Simulation summary

* tetragonal CsLiBr2 (#129), (100) surface, 7.8 Å slab: HSE06@PBE computed Eg^dir 5.193 eV
* Ga2TeSe (P-3m1): HSE06@PBE computed Eg^dir 0.897 eV [measured: GaTe0.5Se0.5 (alloy, monoclinic, C2/m): band gap 1.8 eV (nanostructure, photoluminescence)]
* β-Si3N4: PBE+D3(BJ) computed Eg^dir 4.452 eV [measured: Si3N4 (γ, spinel, Fd-3m): band gap 5.05 eV (direct)]
* Ga5P4As (Cm), (010) surface, 5.8 Å film: HSE06@PBE computed Eg^dir 1.502 eV [measured: GaP0.8As0.2 (alloy, F-43m): smallest direct gap 2.44 eV (polycrystal, 1e+17 carriers per cm³, 300 K, electroreflectance)]
* YScN2, (100) film, about 8 Å thick ({110} on the underlying cubic axes): PBE (remark: doubtful: the gap is so narrow that the bands may be crossed or inverted) computed Eg^dir 0.029 eV
* rhombohedral Sb2S3 (#166), atomically thin sheet, 2-layer: r2SCAN computed Eg^dir 0.639 eV [measured: bulk Sb2S3 (Pnma): smallest direct gap 1.72 eV (single crystal, direct, optical absorption)]
* InS (P63/mmc), sheet, 4 layers: HSE06@PBE computed Eg^dir 1.805 eV [measured: bulk InS (β, orthorhombic): smallest direct gap 2.58 eV]
* rhombohedral Cd3ZnS2Se2 (#160), (11-20) surface, 10.3 Å slab: PBE+D3 computed Eg^dir 1.750 eV